| Compound | Symmetry | Case | expt. | Functional | Theoretical lowest direct band-gap energy E<sub>dir</sub> [eV] |
|---|---|---|---|---|---|
| trigonal AlBN<sub>2</sub> | P3m1 | -2.4% biaxial strain in the (0001) plane, other dimensions held | - | GGA-PBE | 5.207 |
| In2GaAl2P5 | R3m | - | - | r²SCAN | 1.533 |
| Mg2Cd2Se3Te | P3m1 | - | - | GGA-PBE | 0.926 |
| orthorhombic ordered Zr<sub>0.75</sub>Hf<sub>0.25</sub>O<sub>2</sub> | Pmm2 | +3% uniaxial strain along [001] | - | RPBE | 4.292 |
| anatase-type ZrO2 | I41/amd | -3% biaxial strain in the (110) plane | unstrained ZrO2 (monoclinic, P21/c): smallest direct gap 5.3 eV (electron energy loss spectroscopy) | GGA-PBEsol | 3.897 |
| trigonal Cd<sub>2</sub>BeS<sub>3</sub> | P3m1 | - | - | GW (G0W0 from PBE) | 2.586 |
| cubic ordered Sc<sub>0.25</sub>Al<sub>0.75</sub>N | Pm-3m | at 8 GPa | - | r²SCAN | 2.529 |
| monoclinic Sc<sub>5</sub>In<sub>2</sub>GaN<sub>8</sub> | Cm | -0.75% uniaxial strain along [100] | - | RPBE | 1.152 |
| orthorhombic Si<sub>2</sub>N<sub>2</sub>O | Cmc2<sub>1</sub> | -1.2% biaxial strain in the (010) plane | - | GGA-PBE | 5.260 |
| monoclinic YSc<sub>2</sub>In<sub>3</sub>N<sub>6</sub> | C2/m | +1% biaxial strain in the (010) plane | - | revTPSS | 2.009 |
| tetragonal BeTeO<sub>4</sub> | I-4 | +1.8% shear strain between [100] and [001] | - | GLLB-SC | 5.769 |
| monoclinic La<sub>8</sub>N<sub>4</sub>S<sub>3</sub>Se<sub>3</sub> | Pm | -0.75% biaxial strain in the (001) plane | - | HSE06@PBE | 2.413 |
| orthorhombic PbTiO<sub>3</sub> | Amm2 | on the lattice of PbZrO3 | - | PBE0 | 4.815 |
| trigonal Ge<sub>2</sub>SbAsTe<sub>5</sub> | P3m1 | +1.6% biaxial strain in the (0001) plane, other dimensions held | - | HSE06@PBE | 0.612 |
| Pb2GaSbO6 | P4/mmm | - | - | HSE06@PBE | 1.718 |
| Al5As2Sb3 | I-4m2 | +1.5% biaxial strain in the (001) plane, other dimensions held | - | HSE | 1.460 |
| rhombohedral ordered Sc<sub>0.5</sub>Ga<sub>0.5</sub>N | R3m | on the lattice of InGaN2 | - | r²SCAN | 2.222 |
| hexagonal KZnP | P6<sub>3</sub>/mmc | -1% biaxial strain in the (0001) plane | - | HSE06@PBE | 1.677 |
| rhombohedral K<sub>4</sub>ZnBiAs | R3m | -0.5% biaxial strain in the (10-10) plane | - | HSE06@PBE | 1.007 |
| tetragonal YLuV<sub>2</sub>O<sub>8</sub> | I-4m2 | +3% biaxial strain in the (001) plane, other dimensions held | - | revPBE | 2.921 |
| LaYGeI<sub>2</sub> | - | free-standing 2D crystal | - | HSE06@PBE | 0.991 |
| GaB3N3As | Cm | - | - | rev-vdW-DF2 | 0.424 |
| Tl3AsS3 | R3m | +6.75% shear strain between [0001] and [11-20] | - | B3LYP | 1.845 |
| GeSb2Se2Te2 | - | sheet, +1.2% biaxial strain in its plane | - | HSEsol | 0.784 |